Compound & Space group & Case & Theory & Average volume per atom [Å^3/atom] & experiment \\
\hline
Na2InGaTe4 & I-4 & - & r2SCAN & 36.1 & - \\
KTaO3 & Pm-3m & - & PBE & 13.0 & volume = 12.69 Å³/atom (298 K, diffraction) \\
CaLa3Ni4O12 & Im-3, cubic & - & r2SCAN & 10.9 & - \\
CaIr4Ga2 & P42/mnm, tetragonal & - & r2SCAN & 16.5 & - \\
ZrMnNi4 & F-43m, cubic & - & r2SCAN & 12.8 & - \\
Sr2InPaO6 & I4/m, tetragonal & - & PBE & 15.4 & - \\
LiCa2Ge2 & P4/mbm, tetragonal & - & r2SCAN & 24.2 & - \\
Ba2CaWO6 & Fm-3m & - & r2SCAN+U & 14.9 & Ba2CaWO6 (I4/m): volume = 14.76 Å³/atom (diffraction) \\
Ag2FeCl4 & Cmmm, orthorhombic & - & r2SCAN+rVV10 & 22.7 & - \\
CuI2 & P-3m1, trigonal & - & r2SCAN+rVV10 & 29.1 & - \\
LiSr2AlO4 & Cmc21, orthorhombic & - & PBE & 13.9 & - \\
BaSrAsI & P-3m1, trigonal & - & r2SCAN & 39.3 & - \\
Mn2FeSiO5 & P-1, triclinic & - & r2SCAN+U & 11.0 & - \\
Ta5B12 & P6/mmm & - & PBE & 9.5 & - \\
Hf2Zr3RhSb3 & P63/mcm, hexagonal & - & r2SCAN & 20.9 & - \\
YFeO4 & I41/amd & - & PBE & 13.4 & - \\
K2Cu2GeS4 & C222, orthorhombic & - & HSE06 & 21.8 & - \\
Fe2In2O5(OH)2 & P-3m1 & - & r2SCAN & 11.3 & - \\
K4HgO3 & C2/m, monoclinic & - & r2SCAN & 22.1 & - \\
Be2FeAlO4 & P-3m1 & - & r2SCAN+U & 8.5 & - \\
hexagonal CsCdBr3 & - & - & r2SCAN & 35.2 & CsCdBr3 (P63mc): volume = 34.87 Å³/atom (293 K, diffraction) \\
EuB3C3 & Pm-3n, cubic & - & PBE & 8.2 & - \\
LuBiPoSe2 & R3m, rhombohedral & - & optB86b-vdW & 29.7 & - \\
KBeMnF6 & C2/c, monoclinic & - & r2SCAN & 13.7 & - \\
KCuMn3S4 & Ima2, orthorhombic & spin polarisation off & PBE & 20.5 & - \\
LaNiSi3 & I4mm, tetragonal & - & r2SCAN & 16.9 & - \\
RbNbO3 & I-43m, cubic & - & r2SCAN+rVV10 & 13.5 & RbNbO3 (P-1): volume = 17.24 Å³/atom (diffraction) \\
GaSBr & Pca21 & - & PBE & 31.4 & - \\
GeSi2O6 & I-42m, tetragonal & - & r2SCAN & 19.0 & - \\
RbVMoCl6 & P3m1, trigonal & - & r2SCAN+rVV10 & 27.8 & - \\
Tl2MnF6 & P-3m1, trigonal & - & r2SCAN+U & 15.6 & - \\
NbAl & Fd-3m & - & PBE & 16.9 & - \\